Computed values

Calculations on BaPbHf2O6 [Pmm2] with MACE-MPA-0 (machine-learned potential) yield a lowest zone-center optical phonon frequency (negative if imaginary) of 28.76 cm-1.

With PW91, we obtain for rhombohedral Sn$_2$ZnMg$_3$O$_8$ [R-3m] a calculated E$_g$ (direct) of 1.385 eV.

When unstrained WO3 (P21/c) is measured, the density is 7.16 g/cm³. When unstrained WO3 (tetragonal, P4/nmm) is measured, a = 5.25, c = 3.915 Å (above 700 °C). Calculations on alpha-WO$_3$ [P4/nmm] (uniaxial strain ε = +3% along [110]) with GGA-PBEsol (remark: doubtful) yield a cell length a of 5.438 Å, a c of 3.803 Å, a mass per unit volume of 6.847 g/cc, an avg. NN distance r$_{NN}$ of 1.908 Å, a smallest first-neighbour distance of tungsten of 1.894 Å and a longest W bond length in the first coordination shell of 1.944 Å.

With GGA-PBE, we obtain for NaLiCo2O4 [Pmm2] (-2.4% uniaxial strain along [001]) (remark: doubtful) an electronic DOS in a window of about ±0.2 eV centered on the Fermi energy of 0.437 states/eV per atom.

Experimentally, CoMnP (Pnma) has a volume of 11.63 Å³/atom (diffraction). Calculations on hexagonal CoMnP [P-62m] with GGA-PBE yield a V/N of 11.3 Å^3/atom.

Calculations on tetragonal InZn$_2$AgSe$_4$ [I-42m] (at 0.5 GPa) with GGA-PBEsol yield a directional harmonic mean hole mass ⟨1/m$_h$*⟩⁻¹ of 0.108 m_e.

With GGA-PBEsol, we obtain for tetragonal TiHfN$_2$ [P4/mmm] (uniaxial strain ε = +1.6% along [110]) a lowest zone-center optical phonon frequency (negative if imaginary) of 196.7 cm-1.

Calculations on trigonal Zn$_8$CdMgSe$_{10}$ [P3m1] with GGA-PBE yield a calculated E$_g$ (direct) of 0.998 eV.